DFT results

NpIr2Si2 (space group P4/nmm) by HSE06 (remark: not the ground state) → theoretical energy band gap 0.00 eV
Al₄Ni₂Co (0001) surface (space group No. 166), 12.9 Å thick by HISS → theoretical energy band gap 0.00 eV
Co₂Cu₄Ba₄O₄SeS₃ (space group No. 38) by HSE06 (remark: doubtful: the cells may be in different spin or electronic states, so their differences needn't come from the stated change) → theoretical energy band gap 0.95 eV
NbNi3, (0001) film, about 13 Å thick, with Ta for the outermost Nb by HISS → theoretical energy band gap 0.00 eV
SrPdP (space group P63/mmc), (11-20) surface, 6.1 Å film by r2SCAN → theoretical energy band gap 0.00 eV
Al₄Co₂Rh (101̄1) surface (space group No. 166), 10.4 Å thick by HSE12 → theoretical energy band gap 0.00 eV
Zn₂Cs₂STe₂ (110) surface (space group No. 12), 12.4 Å thick by r2SCAN → theoretical energy band gap 2.52 eV
Zr4Co (space group Ibam), (010) surface, 12.6 Å film by r2SCAN → theoretical energy band gap 0.00 eV
Zn₂WTi₅ (100) surface (space group No. 139), 6.8 Å thick by HSE06 → theoretical energy band gap 0.00 eV
Zr3In, (0001) film, about 10 Å thick, with Sn for the outermost In by HSE06 → theoretical energy band gap 0.00 eV
KLi2Sb, (010) film, about 14 Å thick (on the ordered crystal's own axes), with Ag for the outermost Li by HISS+SOC → theoretical energy band gap 1.71 eV
Sn₂SrGe₂, (112̄0)-cut slab, ca. 10 Å thick, in the ordered crystal's own setting by LDA → theoretical energy band gap 0.00 eV
TaHfSi (space group No. 129) by HSE06 → theoretical energy band gap 0.00 eV
NbCoGe (space group F-43m), (110) surface, 14.0 Å film by HISS → theoretical energy band gap 0.51 eV
HfZn8 (space group I4/mmm), (110) surface, 11.7 Å film by r2SCAN → theoretical energy band gap 0.00 eV
Fe2Rh6B (space group Fm-3m), (111) surface, 4.5 Å film by HSE06 → theoretical energy band gap 0.00 eV
ZrHfN₂O (100) surface (space group No. 107), 4.0 Å thick by HSE06 → theoretical energy band gap 3.95 eV
M'-TaYO₄ (space group No. 13) by GW (G0W0 from r2SCAN) → theoretical energy band gap 5.95 eV [experimental value: optical gap = 5.1 eV (at an unstated temperature, from absorption and luminescence, on a powder)]
CoNb₂Si₂ (space group No. 12) by HSE12s → theoretical energy band gap 0.00 eV
Pb6S5Se (space group C2/m) by r2SCAN+rVV10 → theoretical energy band gap 0.63 eV
AuY, (100)-cut slab, thickness of about 11 Å, with substitution of the outermost Au by Pd by HSE06 → theoretical energy band gap 0.00 eV
SrIrNiSb2, (100) film, about 11 Å thick (on the ordered crystal's own axes), with Rh for the outermost Ir by optB88-vdW → theoretical energy band gap 0.00 eV
Sr₆SiSn₂ (space group No. 189) by LDA → theoretical energy band gap 0.00 eV
NiHf₂GeSi (010) surface (space group No. 12), 7.7 Å thick by HSE06 → theoretical energy band gap 0.00 eV